DFT results

LaAu4ZnAl2 [No. 166]; DFT-HSE06; density of states within about 0.4 eV of the Fermi level 0.337 states/eV per atom
Ba2ZnAl7 [No. 115], neutral V_Al (site 1 of 5), vs. pure elements, 40 atoms/cell; MACE-MPA-0 (machine-learned potential); formation energy 1.3 eV
TaAu [No. 123], (101)-oriented surface, 11.8 Å slab; DFT-PBEsol; density of states within about 0.2 eV of the Fermi level 0.739 states/eV per atom
FeCo3Ga2 [P4/mmm], (110) surface, 6.0 Å film; DFT-HSE06; theoretical band gap 0.0 eV
Ca3BPO3 [P63/mmc], neutral B vacancy, 48-atom cell; DFT-PBEsol; net spin moment of the cell 3 μB; largest spin moment on one atom 0.578 μB
IrCo4Pt [No. 164], (11-20)-oriented surface, 7.8 Å slab; GAM; density of states within about 0.2 eV of the Fermi level 1.093 states/eV per atom; spin polarisation near the Fermi level -66.14 %; largest spin moment on one atom 2.016 μB
Cs2PuCl6 [No. 164], Se_Cl, 1/18 substitution; PBEsol+U (remark: doubtful); net spin moment of the cell 11 μB; largest spin moment on one atom 4.107 μB
Mg4Pt2GaSi [No. 187]; DFT-HSE06; density of states within about 0.2 eV of the Fermi level 0.130 states/eV per atom
CoPd2Ni9 [No. 123], neutral Pd_Ni (site 2 of 4), vs. pure elements, 48 atoms/cell; DFT-PBEsol; formation energy 0.2 eV
ZrRuNiIn [F-43m], (110) surface, 6.7 Å film; DFT-r2SCAN; density of states within about 0.2 eV of the Fermi level 0.755 states/eV per atom
La2Rh2Au [No. 65]; WC; density of states within about 0.2 eV of the Fermi level 0.642 states/eV per atom
AgInSe2 [No. 33], (010)-oriented surface, 12.8 Å slab; optB86b-vdW; electron affinity 4.9 eV
UOs2 [No. 194], (10-10)-oriented surface, 14.0 Å slab; DFT-HSE06 (remark: doubtful: it includes the strain energy of another functional's geometry); surface energy 2.7 J/m²
BaLaNiRuO6 [No. 82]; DFT-HSE06; theoretical widest gap near the Fermi level 2.219 eV; theoretical gap between filled and empty levels 2.219 eV; largest spin moment on one atom 1.847 μB
Cs2ZrCl6 [No. 225], (110)-oriented surface, 14.6 Å slab; DFT-PBEsol; theoretical band gap 3.6 eV; vs lab value: Cs2ZrCl6 (Fm-3m): optical gap = 4.77 eV (nanostructure, UV-visible absorption onset)
Hf3TiS4Se4 [Cm], sheet, 2 layers; rev-vdW-DF2; ionization energy 5.8 eV